{"compound": "tetragonal Fe2Ga", "space_group": "I4/mmm", "method": "PBEsol", "ρel-ph (T = 300 K, lowest-resistivity direction) [uOhm cm]": 8.33, "mean spin polarization of the phonon-limited electrical conductivity [%]": 87, "magnitude of the average transport spin polarization (electron–phonon scattering only) [%]": 87, "phonon-limited current spin polarization P, maximized over direction [%]": 88}
{"compound": "tetragonal La3O2Sn", "space_group": "I4/mmm", "method": "r²SCAN+rVV10, for the best-conducting or the mean polarisation", "remark": "above a zero of ε1 at 0.95 eV that is too damped to count", "lowest plasmon resonance energy (max-conductivity or avg. polarization) [eV]": 8.66}
{"compound": "orthorhombic Cu3O2", "space_group": "Cmmm", "method": "HSE06", "mean atomic volume [Å³ per atom]": 16.0}
{"compound": "orthorhombic B6NaSi", "space_group": "Cmcm", "method": "r²SCAN+rVV10 with the gap of HSE06, with independent particles", "maximum principal long-wavelength index of refraction": 2.74, "oscillator energy in the single-oscillator model of refractive index dispersion [eV]": 6.6}
{"compound": "hexagonal KNbO2", "space_group": "P63/mmc", "method": "r²SCAN with independent particles and HSE06's gap", "variation of the optical absorption onset with polarisation [eV]": 0.98, "high-frequency dielectric constant ε∞ in the independent-particle approximation": 7.35, "theoretical maximum solar cell efficiency for a film 500 nm thick [%]": 13.2, "absorption coefficient at 589 nm [per μm]": 0.00}
{"compound": "tetragonal Mn2O6Ti", "space_group": "P42/mnm", "method": "r²SCAN+U", "mass density [g/cc]": 4.85, "E_compound − E_competing phases [meV per atom]": 15}
{"compound": "orthorhombic B4HfSc", "space_group": "Pmma", "system": "(1 1 2)-oriented surface", "method": "r2SCAN", "surface energy [J/m^2]": 2.83}
{"compound": "orthorhombic BeRu4Si2", "space_group": "Pnma", "method": "r2SCAN", "blueshift of the highest-frequency Raman-active mode under 1% linear compression [cm^-1]": 29.4}
{"compound": "half-Heusler TiNiSn", "space_group": "F-43m", "measured": "bulk modulus = 124.9 GPa", "method": "r2SCAN", "compression modulus [GPa]": 137}
{"compound": "ScTiH4", "space_group": "R-3m", "method": "rev-vdW-DF2", "magnetization M [μ_B/atom]": 0.00}
{"compound": "hexagonal B6ScZr2", "space_group": "P6/mmm", "system": "spin-orbit: if heavy", "method": "r2SCAN", "line resistivity at 8 nm linewidth and 300 K (square cross-section, r2SCAN with any spin-orbit coupling correction) [uOhm cm]": 20.4}
{"compound": "cubic Hg2Ni3O8Te", "space_group": "P4332", "method": "r²SCAN+U", "shear elastic modulus [GPa]": 29, "E [GPa]": 81}